Computed values

GaB3N2As2 [R3m, rhombohedral] was studied in DFT (PBEsol), where its a-axis length equals 3.168 Å, its unit cell dimension c equals 30.90 Å, its mass density equals 5.192 g/cm³ and its average nearest-neighbor distance equals 1.849 Å. Within PBE+U, double perovskite Gd2ZnTiO6 is found to have an a-axis length of 5.405 Å, a lattice parameter b of 5.726 Å, a unit cell dimension c of 9.429 Å and a cell angle beta (conventional cell) of 124.5 deg. WO2Br2 [Pmma, orthorhombic] (under uniaxial strain of -0.5% in the [100] direction) was studied in rev-vdW-DF2, where its a-axis length equals 7.506 Å, its lattice parameter b equals 8.548 Å, its unit cell dimension c equals 3.887 Å, its mass density equals 5.002 g/cm³, its average nearest-neighbor distance equals 2.083 Å and its shortest center-to-vertex distance in the O coordination polyhedron equals 1.783 Å. alpha-GeTe [R3m, rhombohedral] (under uniaxial strain of +1% in the [11-20] direction) was studied in DFT (PBEsol), where its a-axis length equals 4.166 Å, its unit cell dimension c equals 10.43 Å, its mass density equals 6.324 g/cm³, its average nearest-neighbor distance equals 2.824 Å, its shortest center-to-vertex distance in the Ge coordination polyhedron equals 2.824 Å and its d_max from Ge to its first coordination shell equals 3.130 Å. In the lab, unstrained GeTe (R3m) shows a = 4.16, c = 10.677 Å (powder XRD). In the lab, unstrained GeTe (rhombohedral, low-temperature, R3m) shows a density of 6.29 g/cm³ (x-ray density). Within DFT (PBEsol), La6ZnGeC2 [P4/mmm] is found to have an a-axis length of 5.089 Å, a unit cell dimension c of 10.19 Å, a mass density of 6.263 g/cm³ and an average nearest-neighbor distance of 2.752 Å. ordered CdSe0.75Te0.25 [P3m1, trigonal] (under uniaxial strain of -1.5% in the [0001] direction) was studied in DFT (r2SCAN), where its a-axis length equals 4.436 Å, its unit cell dimension c equals 14.19 Å, its mass density equals 5.591 g/cm³, its average nearest-neighbor distance equals 2.670 Å, its shortest center-to-vertex distance in the Se coordination polyhedron equals 2.644 Å and its d_max from Se to its first coordination shell equals 2.678 Å. Within DFT (PBE), Ga4PN3 [P-43m, cubic] is found to have an a-axis length of 4.803 Å, a mass density of 5.274 g/cm³, an average nearest-neighbor distance of 2.058 Å, a shortest center-to-vertex distance in the P coordination polyhedron of 2.241 Å and a d_max from P to its first coordination shell of 2.241 Å. Within PBE+D3(BJ), Ag2H2PCl [Pm, monoclinic] (+0.5% equibiaxial strain in (100)) is found to have an a-axis length of 3.729 Å, a lattice parameter b of 4.610 Å, a unit cell dimension c of 6.245 Å, a mass density of 4.484 g/cm³, an average nearest-neighbor distance of 1.680 Å and a shortest center-to-vertex distance in the Cl coordination polyhedron of 1.400 Å. Within DFT-LDA, Na2Cl3 [R-3c, rhombohedral] is found to have an a-axis length of 7.305 Å, a unit cell dimension c of 14.01 Å, a mass density of 2.344 g/cm³ and an average nearest-neighbor distance of 2.692 Å. PdNi [P-3m1, trigonal] was studied in DFT (PBEsol), where its a-axis length equals 2.646 Å, its unit cell dimension c equals 8.402 Å, its mass density equals 10.76 g/cm³ and its average nearest-neighbor distance equals 2.499 Å. Within DFT (PBEsol), ordered Hf0.5Zr0.5O2 [P-4m2, tetragonal] is found to have an a-axis length of 3.569 Å, a unit cell dimension c of 5.154 Å, a mass density of 8.440 g/cm³, an average nearest-neighbor distance of 2.067 Å, a shortest center-to-vertex distance in the Hf coordination polyhedron of 2.062 Å and a d_max from Hf to its first coordination shell of 2.062 Å. GdCrTeO6 [P-31c, trigonal] was studied in PBE+U, where its a-axis length equals 5.206 Å and its unit cell dimension c equals 9.995 Å. Within DFT (r2SCAN), TaNbO5 [I4mm, tetragonal] is found to have an a-axis length of 5.249 Å, a unit cell dimension c of 9.583 Å, a mass density of 4.450 g/cm³ and an average nearest-neighbor distance of 1.905 Å. FeGa2O4 [Imma, orthorhombic] was studied in PBE+U, where its a-axis length equals 5.878 Å, its lattice parameter b equals 6.078 Å and its unit cell dimension c equals 8.521 Å. monoclinic Sc2O3 (under uniaxial strain of +4.5% in the [001] direction) was studied in DFT (PBEsol), where its a-axis length equals 12.95 Å, its lattice parameter b equals 3.180 Å, its unit cell dimension c equals 8.335 Å, its mass density equals 4.078 g/cm³, its average nearest-neighbor distance equals 2.062 Å and its shortest center-to-vertex distance in the O coordination polyhedron equals 2.018 Å. As measured, unstrained Sc2O3 (monoclinic, C2/m) has a density of 4.163 g/cm³. Within PBE+U, Li2NiInF7 [Imma, orthorhombic] is found to have an a-axis length of 7.566 Å, a lattice parameter b of 10.51 Å and a unit cell dimension c of 7.049 Å.